CdAlAsSe (R3m) by r2SCAN+rVV10 -> shear modulus 28 GPa, Young's modulus 73 GPa
Ba3Ta2S7 (I4/mmm) by r2SCAN+rVV10 -> net magnetic moment 0.0 μB/atom
InTe3 (P1) by DFT-HSE06 -> computed least direct gap 1.18 eV, computed band gap with spin-orbit coupling 1.00 eV
YSi2 (I4/mmm) by DFT-r2SCAN -> formation energy -0.3 eV/atom
ordered CuGaSe1.5S0.5 (C2) by DFT-r2SCAN -> net magnetic moment 0.0 μB/atom
Ti2GaC MAX phase (P63/mmc) by DFT-PBEsol -> shear modulus 118 GPa, Young's modulus 281 GPa
KInCr2O8 (R-3), (0001) surface by HSE06, as a correction to r2SCAN+rVV10 -> ionisation energy by HSE06 7.88 eV, electron affinity by HSE06 3.82 eV
Ti2V4O9 (P-3c1), (10-14) surface by r2SCAN+U+rVV10 -> surface energy 1.8 J/m2
Er2PdAl3 (P6_3/mmc) by DFT-r2SCAN -> shear modulus 65 GPa, Young's modulus 159 GPa
Pb8CrTi7O24 (Pm-3m) by DFT-HSE06 -> net magnetic moment 0.0 μB/atom
Sr2PdO3 (Immm) by DFT-r2SCAN -> volume 15 Å³/atom; vs experiment: volume 15.05 Å³/atom (diffraction)
V2OsC (P6_3/mmc) by DFT-r2SCAN -> formation energy -0.5 eV/atom
K2Ag4Se3 (C2/m) by DFT-r2SCAN -> volume 25 Å³/atom; vs experiment: volume 24.69 Å³/atom (diffraction)
CsGaO2 (Fd-3m), (331) surface by DFT-r2SCAN (remark: perhaps lowered by a distortion) -> surface energy 0.8 J/m2
LiPd2Sn (Fm-3m), (110) surface by RPBE -> adsorption energy of C by RPBE 3.776 eV, adsorption energy of CH3 by RPBE 1.27 eV, adsorption energy of C less that of CH3 by RPBE 2.50 eV
Rh5Ga2Ge (Pbam) by DFT-r2SCAN -> spin polarisation of the current, negative for the minority spin 0.00 %, lowest plasma frequency of any direction 2.09 eV, highest plasma frequency of any direction 3.12 eV, resistivity times mean free path 23.1 10⁻¹⁶ Ω m², resistivity times mean free path, along the best axis 16.4 10⁻¹⁶ Ω m², resistivity times mean free path, along the worst axis 33.1 10⁻¹⁶ Ω m²
brownmillerite-type Sr2In2O5 by HSE06 with spin-orbit coupling where it matters, at 300 K -> density-of-states mass of the electrons in HSE06 0.33 mₑ
stannite Cu2BeSnSe4 by r2SCAN+rVV10 -> density 5.58 g/cm³, cohesive energy 3.77 eV/atom, states at Fermi level 0.019 per eV per atom
CaAl4 (I4/mmm), (112) surface by DFT-r2SCAN -> adsorption energy of O by r2SCAN -2.036 eV
CuIn5O8 (F-43m) by r2SCAN+rVV10 -> density 6.88 g/cm³, energy above competing phases 116 meV/atom, cohesive energy 4.51 eV/atom, states at Fermi level 0.30 per eV per atom
NiCu6 (R-3m), (10-17) surface by DFT-r2SCAN (remark: on (10−17), next to Cu and Ni) -> energy of H2's fragments side by side in r2SCAN -1.02 eV
CsTaI6 (C2/c) by r2SCAN+rVV10 -> computed band gap 1.2 eV
KLiSe (P4/nmm) by DFT-r2SCAN -> computed band gap 3.2 eV
Sc5Al (Cmcm) by DFT-r2SCAN (remark: the magnetic order is undecided) -> largest atomic moment 0.44 μB, magnetisation 0.23 T, size of the spin polarisation at Fermi level 2 %, lead of parallel spins over the best other order 2 meV per magnetic atom
Zr5Al3C (P6_3/mcm) by DFT-r2SCAN -> net magnetic moment 0.0 μB/atom
CeNiGe (P6_3/mmc) by DFT-r2SCAN -> largest atomic moment 0.41 μB, magnetisation 0.00 T, lead of parallel spins over the best other order -3 meV per magnetic atom
FeCo4Al (C2/m), (20-1) surface by DFT-r2SCAN -> surface energy 2.4 J/m2
HfTi2O6 (Pbcn), (311) surface by DFT-r2SCAN -> surface energy 1.2 J/m2
LaMg11Hg (C2/m) by DFT-r2SCAN -> formation energy -0.1 eV/atom
TbBiV2O8 (I-4m2) by r2SCANh (remark: 4f levels left out) -> computed least direct gap 4.26 eV; vs experiment: TbBiV2O8 (alloy, I41/amd): band gap 2.62 eV (diffuse reflectance)
La3Cu2Si3 (Cmcm), (170) surface by DFT-r2SCAN -> work function 2.9 eV
Na2BaSi2O6 (P2_1) by DFT-r2SCAN -> bulk modulus 62 GPa